ferroelectric orthorhombic zirconia by MACE-MPA-0+D3(BJ) (machine-learned potential) => cell volume per atom 12 Å³ per atom; vs lab value: volume 11.28 Å³/atom (diffraction)
rocksalt magnesium sulfide (No. 225) by r2SCAN+D3(BJ)-ATM => cell volume per atom 17 Å³ per atom; vs lab value: volume 17.61 Å³/atom (diffraction)
MoSSe (R3m), Br substituting for S, under -3% of biaxial strain in the (0001) plane (on the ordered crystal's own axes), 1 in 12 by DFT (PBEsol) (remark: doubtful: it includes the strain energy of another functional's geometry) => substitution energy E_sub 1.4 eV
ScAlSb2 (No. 160), neutral Sc-on-Al antisite defect, 28 atoms per supercell by DFT (PBE) => average displacement of first-nearest-neighbor atoms away from the defect site 0.137 Å, largest displacement of a host atom 0.177 Å
Ru2GaP (No. 4) by DFT (PBE) => cell volume per atom 14 Å³ per atom
WMoS2Se2 (P-6m2), neutral W vacancy, 24-atom cell by PBE+D3(BJ) => average displacement of first-nearest-neighbor atoms away from the defect site 0.023 Å, largest displacement of a host atom 0.081 Å
B2 ScAg(110) surface, t_film = 9.6 Å by DFT (PBEsol) => average distance from each atom to its closest neighbor 2.829 Å, slab thickness d between the centres of the outermost atoms 7.239 Å, shortest interatomic distance d_min 2.808 Å
Cd2ZnSSe2(100) surface (No. 119), t_film = 6.3 Å by HSE06@PBE => calculated band gap 2.4 eV
K2Au2GeSe4, slab model of the (010) surface, slab thickness of about 10 Å, indexed in the ordered cell, Se atoms nearest the surface replaced with Te by DFT (PBE) => conduction band minimum below the vacuum level 3.7 eV
AlBNP (No. 187), neutral vacant B site, +1.5% biaxial epitaxial strain on (0001) (ordered-phase indexing), 48-atom simulation cell by PBE+D3(BJ) (remark: doubtful: the moment doesn't fit the electron count, so bands are partly filled on this k-mesh) => net spin magnetisation per cell 2.795 μ_B, largest local magnetic moment (spin contribution) 0.156 μ_B
ordered Mg0.5Zn0.5O(110) surface (No. 123), t_film = 17.0 Å by r2SCAN+D4 => IP 4.6 eV
HfNbC2(11-20) surface (No. 187), t_film = 8.0 Å by DFT (PBE) => electronic DOS in a window of about ±0.2 eV centered on the Fermi energy 0.525 states/eV per atom